First-principles data

[optB86b-vdW] ordered Mg0.25Cd0.75Te (space group P3m1): calculated smallest direct gap = 0.891 eV
[LDA] B2 InRh, +1.6% equibiaxial strain in (110): mean atomic volume = 16.1 Å³ per atom [experiment: unstrained InRh (Pm-3m): volume 16.32 Å³/atom (diffraction)]